rhombohedral Mg$_6$TeSeO$_{12}$ (R-3) by SevenNet-l3i5 (machine-learned potential) -> volume per atom 11.1 A^3/atom
monoclinic LiMg$_2$Sn (Cm), [100]–[010] shear strain: +3% by PET-MAD-S 1.6 (machine-learned potential) (remark: doubtful: it relaxed to a cell whose proportions differ from the given one's by over 8%) -> energy relative to the unstrained structure 0.751 meV atom⁻¹, shear component of the stress tensor 0.373 GPa
tetragonal AgAuCo$_2$In$_8$ (P422) by PET-OMat-S (machine-learned potential) -> elastic modulus C$_{44}$ 11.33 GPa, Poisson's ratio from the Hill-averaged bulk and shear moduli 0.389, v$_L$ (polycrystal) 3.093 km s⁻¹, polycrystalline transverse sound velocity 1.317 km s⁻¹, elastic Debye temperature θ$_D$ 161.1 K
RhCo (R-3m) by r2SCAN -> net magnetization 1.35 μB/atom
WMoSe4, sheet by SCAN -> calculated E$_g$ (direct) 1.561 eV
AlB2-type HfB$_2$, +1.6% strain along [0001], no Poisson relaxation by r2SCAN -> lowest optical phonon frequency at Γ (imaginary shown as negative) 434.0 cm-1
wurtzite GaN (P63mc), +2% biaxial strain in the (0001) plane by r2SCAN -> energy relative to the unstrained structure 12.22 meV atom⁻¹, average in-plane stress (σ$_{xx}$ + σ$_{yy}$)/2 (tensile > 0) 8.328 GPa
hexagonal VMoN$_2$ (P-6m2) by LAK -> volume per atom 9.6 A^3/atom
orthorhombic Au$_2$AgIn (Pmm2) by rev-vdW-DF2 -> density of states within about 0.2 eV of the Fermi energy 0.265 states/eV per atom, avg. Fermi velocity v$_F$ 11.87 10⁵ m/s
L10 NiFe (P4/mmm), +3% biaxial strain in the (110) plane by PBEsol -> net magnetization 1.57 μB/atom [expt.: unstrained Fe0.5Ni0.5 (alloy, Fm-3m): saturation moment per atom = 1.56 μB (single crystal, 300 K, disordered, volume magnetization)]
orthorhombic MnFe$_2$Co$_3$Ni$_6$ (Pmm2) by MACE-MPA-0 (machine-learned potential) -> incompressibility 184 GPa
monoclinic MgZn$_2$O$_3$ (Cm), (001)-plane biaxial strain: -0.8% by LDA -> calculated electronic band gap 1.47 eV [expt.: MgZn2O3 (alloy, P63mc): band gap = 3.99 eV (film, optical transmission)]
tetragonal MgSn$_5$O$_6$ (P4mm) by HSE06@PBE -> calculated E$_g$ (direct) 1.997 eV
orthorhombic AuInSSe (I2$_1$2$_1$2$_1$) by PBEsol+D3 -> calculated electronic band gap 0.00 eV
orthorhombic PbSnSTe (Pmmn), uniaxial strain ∥ [001]: +2.4% by PBE -> lowest optical phonon frequency at Γ (imaginary shown as negative) -55.56 cm-1
tetragonal Ti$_3$TaNb$_4$Ru$_8$ (P4mm) by r2SCAN -> length of lattice vector a 3.060 Å, lattice constant c 26.12 Å, mass per unit volume 10.22 g cm⁻³, avg. NN distance r$_{NN}$ 2.675 Å, smallest first-neighbour distance of ruthenium 2.614 Å